DFT results

Task: estimate the CHGNet 0.3.0 (machine-learned potential) result for orthorhombic FeNiB2 (Pmn2_1) (+1.5% [100] uniaxial strain).
Answer: atomic volume 8.0 Å³ per atom

Q: What does DFT-PBEsol give for rhombohedral ordered ZnS0.5Se0.5 (R3m) (-0.8% [0001] uniaxial strain)?
A: The theoretical minimum vertical band gap is 1.453 eV.

Task: estimate the DFT (LDA) result for GeSi5C6 (P31m) (+1% biaxial strain in the (10-10) plane).
Answer: effective mass of electrons 0.34 m₀

Q: What does DFT-r2SCAN give for tetragonal ordered Sc0.5Al0.5N (P4/mmm) (at the lattice parameters of ScGaN2)?
A: The theoretical minimum vertical band gap is 1.274 eV.

Q: What does DFT-PBEsol give for monoclinic La2Mn3Ir3Ge4 (P2/m) ((001)-plane biaxial strain: +1.5%, cell clamped out of plane)?
A: The electronic density of states near the Fermi level (within about 0.4 eV) is 0.660 states/eV per atom, the spin polarisation near the Fermi level is -40.11 %, the max. atomic spin moment m_s is 2.618 Bohr magnetons and the average in-plane stress (σ_xx + σ_yy)/2 (tensile > 0) is 4.737 GPa.

Q: What does DFT (LDA) give for bcc Fe (Im-3m)?
A: The total DOS at the Fermi energy is 1.024 states/eV per atom, the mean Fermi velocity ⟨v_F⟩ is 4.268 10⁵ m/s, the spin polarisation near the Fermi level is 32.86 %, the Hill shear modulus is 118.5 GPa, the E_Hill is 307.5 GPa and the second-order elastic constant C11 is 361.8 GPa.
Experimentally, Fe (Im-3m) has a shear modulus of 80 GPa (99.9+% purity), a Young's modulus of 205 GPa (polycrystal, mean of compiled measurements) and a C11 of 233 GPa (α, single crystal).

Task: estimate the DFT-PBEsol result for alpha-quartz SiO2 (P3_121).
Answer: wavenumber of the lowest-lying optical phonon at the Brillouin zone centre (negative if imaginary) 121.2 cm^-1, ε_∞ (isotropic average) 2.481, mean long-wavelength refractive index 1.575 and extraordinary minus ordinary refractive index 0.010
When SiO2 (P3121) is measured, the electronic permittivity is 2.4 (α-quartz), the refractive index is 1.5418 (quartz, at 656.3 nm, 293 K) and the size of the birefringence is 0.00906 (quartz, single crystal, at 632.8 nm).

Task: estimate the DFT-PBEsol result for Sr2ZnTeO6 (C2/m) (+0.75% biaxial strain in the (001) plane).
Answer: a-axis lattice constant 9.775 Å, unit-cell edge length b 5.647 Å, c-axis lattice parameter 5.672 Å, ρ 6.077 g/cc, avg. NN distance r_NN 2.069 Å and smallest first-neighbour distance of strontium 2.505 Å
Experiment gives Sr2ZnTeO6 (C2/m) b = 5.62 Å (room-temperature powder XRD, on the paper's own axes).